1. molybdenite (MoS₂) in P6₃/mmc, boron atom occupying a molybdenum lattice site (B(Mo)): DD-RSH-CAM (remark: further charges may be stable) zero-phonon transition energy for electron capture by the q = 0 defect 0.99 eV, Franck-Condon shift d_FC for capture of an electron by a center of charge 0 0.05 eV, emission peak energy for radiative electron capture in charge state 0 0.94 eV, emission linewidth at 300 K for electron capture by the 0 charge state 0.12 eV
2. K₃NpSc₂Se₆ in C2/m: r2SCAN+rVV10 3p-projected electron count per K site in the occupied bands 6.0, K 3p-band center vs. VBM (occupied states) -14.48 eV, 3d-projected electron count per Sc site in the occupied bands 1.6, 6d-projected electron count per Np site in the occupied bands 2.0, 5f-projected electron count per Np site in the occupied bands 4.2, Np 5f-band center vs. VBM (occupied states) -0.45 eV
3. BiInS₂ in R-3m, holes: r2SCAN + SOC (remark: The undoped crystal's own electrons and holes change the coefficient by 10 μV/K or more up to 10²¹ per cm³ at 300 K, up to 10²¹ at 600 K and up to 10²¹ at 900 K, and the second set's often at heavier doping and lower temperature too. Those values, of which some even have their sign reversed, hang on the overlap, and on giving electrons and holes the same relaxation time. r2SCAN can close a real gap. HSE06 gives these bands no gap) Seebeck coefficient S at T = 300 K and doping concentration 1e+18 cm⁻³ -1 uV/K, Seebeck coefficient S at T = 300 K and doping concentration 1e+19 cm⁻³ -1 uV/K
4. OsSb₂ in Pnnm, structure from r2SCAN relaxation: G0W0 and the Wannier-Mott model, for the lowest exciton, which may be dark or indirect (remark: estimated for the indirect exciton, with the direct one at 1.06 eV, and with the binding by the Wannier–Mott model) computed optical gap E_opt 0.69 eV [experimental value: optical gap = 0.21 eV (at 298 K, by diffuse reflectance)]
5. HgRu₄Sc₅ in P4/mmm: DFT-r2SCAN main component V_zz of the EFG tensor at Hg -15.7 ×10²¹ V/m², EFG asymmetry parameter η at the Hg site 0.00, magnitude of C_Q(Hg) 147 MHz, frequency of the uppermost Hg NQR line 73.3 MHz
6. O₂Sb₂Se₃Sr₂ in C2/m, tellurium atom occupying an antimony lattice site (Te(Sb)): DD-RSH-CAM (remark: By its imaginary polar vibration the perfect crystal would distort at 0 K, and these numbers are for the undistorted form) (1−/1+) transition level above the valence band 0.39 eV, (1−/1+) transition level below the conduction band 0.84 eV
7. amorphous Ti1O1.22N0.52 on GaN: r2SCAN with hybrid band edges (remark: a learned potential made the glass; this method missed its lab check) valence band lineup (GaN measured from Ti₁O₁.₂₂N₀.₅₂) -0.089 eV
8. B₄Co₃Fe in Pm: r2SCAN + SOC magnetocrystalline anisotropy constant 0.22 MJ/m³, magneto-crystalline anisotropy energy E_MCA 0.083 meV per magnetic atom
9. CaRuBN in P4/nmm: DFT-r2SCAN T_lum (film thickness 10 nm) 39 %
10. InSTe in P2₁/c, holes: HSE06 + SOC Seebeck coefficient S at T = 900 K and doping concentration 1e+18 cm⁻³ 5 uV/K
11. Ni12CuZn3 in P4/mmm: r2SCAN + SOC magnetocrystalline anisotropy constant 0.30 MJ/m³, magneto-crystalline anisotropy energy E_MCA 0.027 meV per magnetic atom, μ₀H_K 1.8 T, magnetic hardness parameter √(K/(μ₀M_s²)) 1.51, upper limit of the energy product 32 kJ/m³
12. C₄MnN₆ in Pnnm: r2SCAN + SOC magnetocrystalline anisotropy constant 0.0097 MJ/m³, magneto-crystalline anisotropy energy E_MCA 0.010 meV per magnetic atom
13. AlV2O4 in I41/amd: r2SCAN+U main component V_zz of the EFG tensor at Al -0.13 ×10²¹ V/m², magnitude of C_Q(Al) 0.450 MHz, frequency of the uppermost Al NQR line 0.135 MHz
14. MnNi5Se in P4/mmm: r2SCAN + SOC magnetocrystalline anisotropy constant -0.68 MJ/m³, magneto-crystalline anisotropy energy E_MCA -0.061 meV per magnetic atom
15. Au₃Pt₃Zr₂ in R32: DFT-r2SCAN main component V_zz of the EFG tensor at Au -24.4 ×10²¹ V/m², EFG asymmetry parameter η at the Au site 0.80, magnitude of C_Q(Au) 322 MHz, frequency of the uppermost Au NQR line 177 MHz
16. CaCrSi4O10 in P4/ncc, at 300 K: r2SCAN+U median relaxation time of heat-carrying phonons along the highest-κ direction 1.5 ps
17. ZrRu4Zn2Ge in P4/mmm: r2SCAN + SOC magnetocrystalline anisotropy constant -0.072 MJ/m³, magneto-crystalline anisotropy energy E_MCA -0.013 meV per magnetic atom
18. NaF(110)/Sb(0001) interface: r2SCAN+rVV10 equilibrium interface separation d_eq 2.84 angstrom
19. MnCo3Si4 in R3: r2SCAN + SOC magnetocrystalline anisotropy constant -0.081 MJ/m³, magneto-crystalline anisotropy energy E_MCA -0.011 meV per magnetic atom
20. Pd8Au in I4/mmm, 197Au Mössbauer spectrum: DFT-r2SCAN ΔE_Q(Au) 0.03 mm/s, main component V_zz of the EFG tensor at Au 0.29 ×10²¹ V/m², EFG asymmetry parameter η at the Au site 0.00
21. Ag₂MgO₄ in I4₁/a, holes: HSE06 + SOC Seebeck coefficient S at T = 900 K and doping concentration 1e+18 cm⁻³ 890 uV/K, Seebeck coefficient S at T = 900 K and doping concentration 1e+19 cm⁻³ 692 uV/K, Seebeck coefficient S at T = 900 K and doping concentration 1e+20 cm⁻³ 494 uV/K, Seebeck coefficient S at T = 900 K and doping concentration 1e+21 cm⁻³ 299 uV/K
22. P4132 Mo3Al2C(100) on C2/m TaAs2(20-1): r2SCAN+rVV10 (remark: the work of separation and contact potential missed their lab checks) work of separation 2.63 J/m2
23. Ni3Ir in C2/m: DFT-r2SCAN main component V_zz of the EFG tensor at Ir -3.52 ×10²¹ V/m², EFG asymmetry parameter η at the Ir site 0.67, magnitude of C_Q(Ir) 69.5 MHz, frequency of the uppermost Ir NQR line 37.3 MHz
24. Au₈Mn in I4/mmm: r2SCAN + SOC magnetocrystalline anisotropy constant 0.31 MJ/m³, magneto-crystalline anisotropy energy E_MCA 0.30 meV per magnetic atom
25. CuIn₃P₂S₂ in P-4m2: GW (G₀W₀@HSE06) computed minimum vertical gap between the valence and conduction bands 1.19 eV, computed SOC-corrected band gap 1.17 eV, computed minimum direct band gap with spin-orbit coupling 1.17 eV
26. Ni₂In/AlGaAs₂(110) contact: DFT-r2SCAN energy per unit interface area 0.72 J/m2
27. Cd₄MgS₅ in R3m: r2SCAN+rVV10 and r2SCAN polaronic hole mass 1.7 m0
28. alpha-GeSe, vacant germanium site (Va(Ge)), in the growth regime where the defect forms most readily: r2SCAN+rVV10 with HSE06 band edges formation energy (E_F = E_g/2) 0.45 eV
29. Co₄Si₄Y₃ in I-43m: DFT-r2SCAN distance to the convex hull 51 meV atom⁻¹
30. MnGa2Al6 in P-62m: DFT-r2SCAN Curie temperature T_C 737 K, mean-field critical temperature 906 K, Θ_CW 906 K, magnon bandwidth W 313 meV
31. NbO₅Ta in Cc: DFT-r2SCAN polaronic hole mass 7.7 m0
32. Br₆Fr₂Mn in Fm-3m: r2SCAN + SOC Br orbital moment for magnetization along [1 1 −1] 0.012 Bohr magnetons, Br orbital moment for magnetization along [1 −1 0] 0.012 Bohr magnetons